Q: What does DFT (LDA) give for Al2S3 (aluminium sulphide) (Cmc21, No. 36)?
A: The volume per atom is 19 Å³ per atom.

Q: What does DFT-PBEsol give for In5NAs2Sb2 (Cm)?
A: The volume per atom is 28 Å³ per atom.

Experiment gives VS (P63/mmc) a volume of 14.21 Å³/atom (diffraction).
Q: What does DFT (r2SCAN) give for VS (vanadium monosulfide) (P-6m2, No. 187)?
A: The volume per atom is 13 Å³ per atom.

Q: What does HSE06+D3(BJ) give for MoW3ReS9Te (Cm, No. 8)?
A: The volume per atom is 17 Å³ per atom.

Q: What does hybrid DFT (HSE06) give for CsThS2F (P21/m)?
A: The volume per atom is 32 Å³ per atom.

Q: What does DFT-PBEsol give for ScAgHfS4 (Imma)?
A: The volume per atom is 21 Å³ per atom.

Q: What does r²SCAN+D3(BJ)-ATM give for TiVRhGa (F-43m, No. 216)?
A: The volume per atom is 14 Å³ per atom.

Q: What does DFT-PBEsol give for Sc2InN3 (Cmcm)?
A: The volume per atom is 12 Å³ per atom.

Task: estimate the MACE-MPA-0 (machine-learned potential) result for Ta2CrWN2 (P4mm, No. 99).
Answer: volume per atom 12 Å³ per atom

Task: estimate the hybrid DFT (HSE06) result for MgZn2SSe2 (Imm2, No. 44).
Answer: volume per atom 23 Å³ per atom

Q: What does DFT-PBEsol give for TlO3Cl (R3m, No. 160)?
A: The volume per atom is 17 Å³ per atom.

Q: What does DFT (r2SCAN) give for Sr2LaSc3Sn2O12 (R3)?
A: The volume per atom is 13 Å³ per atom.

Q: What does DFT-PBEsol give for CaTiPbO5 (P-1, No. 2)?
A: The volume per atom is 13 Å³ per atom.

Task: estimate the DFT-PBEsol result for HfZrNb4Mo2B8 (P2/m).
Answer: volume per atom 12 Å³ per atom

Q: What does PET-MAD-S 1.6 (machine-learned potential) give for CsRbTeCl4Br2 (I-4m2, No. 119)?
A: The volume per atom is 33 Å³ per atom.

Task: estimate the SG4 result for NbRuNiAl (F-43m, No. 216).
Answer: volume per atom 14 Å³ per atom

Task: estimate the r²SCAN+rVV10 result for TiVCoAl (F-43m, No. 216).
Answer: volume per atom 13 Å³ per atom

Q: What does DFT-PBEsol give for BaCuCrTe3 (P21/m, No. 11)?
A: The volume per atom is 27 Å³ per atom.

Q: What does CHGNet 0.3.0 (machine-learned potential) give for Cs2LiCrBr6 (P-3m1)?
A: The volume per atom is 33 Å³ per atom.

Q: What does vdW-DF2 give for CaPd3Al2 (P6/mmm, No. 191)?
A: The volume per atom is 19 Å³ per atom.

Task: estimate the DFT-PBEsol result for Cs6TaNbPo8 (P-43m, No. 215).
Answer: volume per atom 48 Å³ per atom

Q: What does r²SCAN+D3(BJ)-ATM give for Sr2Ir (Fm-3m, No. 225)?
A: The volume per atom is 31 Å³ per atom.

Q: What does DFT-PBEsol give for In2S (indium(I) sulfide) (P31m, No. 157)?
A: The volume per atom is 24 Å³ per atom.

Q: What does DFT (r2SCAN) give for Ba4Ca4ZnCd3 (Cm, No. 8)?
A: The volume per atom is 42 Å³ per atom.